crystal  symmetry  system  theory  remark  result  observed
monoclinic Zr<sub>2</sub>HfN  C2  uniaxially strained by -0.5% along [100]  r²SCAN  -  d<sub>max</sub> from Hf to its first coordination shell 2.237 Å; average lateral strain 0.152 %  -
orthorhombic perovskite InYO<sub>3</sub>  -  +1.6% (010) biaxial strain, out-of-plane dimension fixed  r²SCAN  -  E(ε) − E(0) 8.446 meV per atom; mean biaxial stress (tension positive) 6.275 GPa  -
SbGa2Al3As6  P3m1  -  PBEsol  -  E<sub>f</sub> -0.2 eV per atom  -
wurtzite ZnSe  P63mc  -  PBEsol+U  -  volume per atom 23 Å³/atom  volume = 22.39 Å³/atom (diffraction)
orthorhombic CaRbCsClI<sub>3</sub>  Imm2  -  PBEsol  -  ε<sub>∞</sub> (isotropic average) 3.137; zero-frequency electronic refractive index (directional average) 1.771  -
BaAgAuTe2  Cmme  -  PBEsol  -  lowest q = 0 optical phonon frequency ν<sub>opt</sub> (minus sign if imaginary) -44.16 cm^-1  -
SrSnP2O8  P-3  -  SevenNet-l3i5 (machine-learned potential)  -  E<sub>f</sub> -2.3 eV per atom  -
orthorhombic TaCa<sub>3</sub>N<sub>3</sub>  Cmcm  -  r²SCAN  -  lowest q = 0 optical phonon frequency ν<sub>opt</sub> (minus sign if imaginary) 32.84 cm^-1; directionally averaged lattice thermal conductivity κ<sub>L</sub> at 300 K 5.822 W/(m K); κ<sub>l</sub>,avg (300 K, no isotope scattering) 5.845 W/(m K)  -
orthorhombic HOF  P2<sub>1</sub>2<sub>1</sub>2<sub>1</sub>  under an applied pressure of 2 GPa  r2SCAN+D3(BJ)  without LO-TO splitting  highest Γ-point phonon frequency 3394 cm^-1  -
orthorhombic SnGe<sub>5</sub>Si<sub>2</sub>  Cmm2  under biaxial strain of +1.5% in the (001) plane  r²SCAN  -  E(ε) − E(0) 4.347 meV per atom; mean biaxial stress (tension positive) 1.929 GPa  -
Pb3STeSe  Cmcm  -  HSE06  -  volume per atom 30 Å³/atom  -
gray Se  -  shear strain of +3.38% between the [0001] and [1-100] directions  r2SCAN+rVV10  -  E(ε) − E(0) 2.266 meV per atom; shear stress 0.808 GPa  -
trigonal GaIn<sub>5</sub>As<sub>6</sub>  P3m1  -  HSE06  -  computed E<sub>g</sub>^dir 0.328 eV  -
monoclinic ZnSi  P2<sub>1</sub>/m  -  r2SCAN+D3(BJ)  -  E<sub>f</sub> 0.2 eV per atom  -
monoclinic CaSr<sub>3</sub>BaO<sub>5</sub>  Cm  -  vdW-DF3-opt2  -  computed bandgap energy 2.6 eV  -
monoclinic In<sub>2</sub>Al<sub>2</sub>PAsSb<sub>2</sub>  Cm  uniaxially strained by -1.5% along [100]  MACE-MPA-0 (machine-learned potential)  without LO-TO splitting  highest Γ-point phonon frequency 341 cm^-1  -
Li3Hg2In3Te8  P-4  -  SevenNet-l3i5 (machine-learned potential)  -  bulk modulus B<sub>0</sub> 26 GPa  -
TiCuSi2  P4/nmm  -  PET-OMat-S (machine-learned potential)  -  c<sub>44</sub> 105.1 GPa; Poisson's ratio ν<sub>H</sub> in the Hill approximation 0.225; longitudinal wave velocity of the polycrystalline aggregate 6.953 km s⁻¹; polycrystalline shear wave velocity 4.140 km s⁻¹; elastic-constant Debye temperature T<sub>D</sub> 569.3 K  -
monoclinic GaOCl  P2<sub>1</sub>/m  -  HSE06+D3  doubtful: it relaxed to a cell whose proportions differ from the given one's by over 8%  volume per atom 20 Å³/atom  -
SnO2  Fddd  -  PET-OMat-S+D3(BJ) (machine-learned potential)  -  volume per atom 14 Å³/atom  SnO2 (P42/mnm): volume = 11.92 Å³/atom (diffraction)
orthorhombic Zr<sub>2</sub>CaTeO<sub>8</sub>  Cmmm  under biaxial strain of +1.5% in the (001) plane  HSE06  -  cell parameter a 6.844 Å; lattice parameter b 6.979 Å; unit-cell parameter c 6.526 Å; theoretical density 5.094 g/cm3; mean nearest-neighbour distance 1.989 Å; minimum first-shell distance around Te 1.914 Å  -
Ca2CoPt3  C2/m  -  PET-OMat-S (machine-learned potential)  -  G<sub>H</sub> 55.35 GPa; aggregate Young's modulus Y (VRH) 143.0 GPa; Poisson's ratio ν<sub>H</sub> in the Hill approximation 0.292; longitudinal wave velocity of the polycrystalline aggregate 4.108 km s⁻¹; polycrystalline shear wave velocity 2.228 km s⁻¹; elastic-constant Debye temperature T<sub>D</sub> 282.5 K  -
tetragonal Al<sub>2</sub>Ag<sub>2</sub>La  I4/mmm  under biaxial strain of +1.5% in the (110) plane  r²SCAN  without LO-TO splitting  highest Γ-point phonon frequency 318 cm^-1  -
Mg2H2O3  P-3m1  -2% uniaxial strain along [11-20]  HSE06+D3  -  lowest q = 0 optical phonon frequency ν<sub>opt</sub> (minus sign if imaginary) 150.3 cm^-1  -
cubic SnCo<sub>2</sub>Sc  Fm-3m  under an applied pressure of 10 GPa  r²SCAN  -  volume per atom 14 Å³/atom  SnCo2Sc (Fm-3m) at ambient pressure: volume = 14.81 Å³/atom (diffraction)
orthorhombic MgHg<sub>3</sub>SeTe<sub>3</sub>  Pmm2  -  PBEsol  -  lowest q = 0 optical phonon frequency ν<sub>opt</sub> (minus sign if imaginary) 19.61 cm^-1  -
monoclinic TaLaCaSrO<sub>6</sub>  Cm  -  PBEsol  without LO-TO splitting  highest Γ-point phonon frequency 764 cm^-1  -
orthorhombic LiNa<sub>2</sub>  Cmcm  -  PBEsol  -  computed bandgap energy 0.0 eV  -
Nb2O5  Fdd2  -  PBEsol  doubtful  cell parameter a 11.37 Å; unit-cell parameter c 5.456 Å  -
tetragonal NbKO<sub>3</sub>  P4mm  +2% strain along the [001] axis, no transverse cell relaxation  HSE06  without LO-TO splitting  highest Γ-point phonon frequency 697 cm^-1  unstrained NbKO3 (orthorhombic perovskite, Amm2): highest zone-centre phonon = 600 cm⁻¹ (ceramic, 300 K, Raman)
tetragonal Sn<sub>2</sub>ZnMgAs<sub>4</sub>  I-4  under biaxial strain of +2% in the (100) plane  PBEsol  -  E(ε) − E(0) 4.450 meV per atom; mean biaxial stress (tension positive) 1.314 GPa  -
cubic AlN  F-43m  uniaxially strained by -1% along [110]  optB88-vdW  -  computed E<sub>g</sub>^dir 4.441 eV  AlN (F-43m): smallest direct gap = 5.93 eV (film, spectroscopic ellipsometry)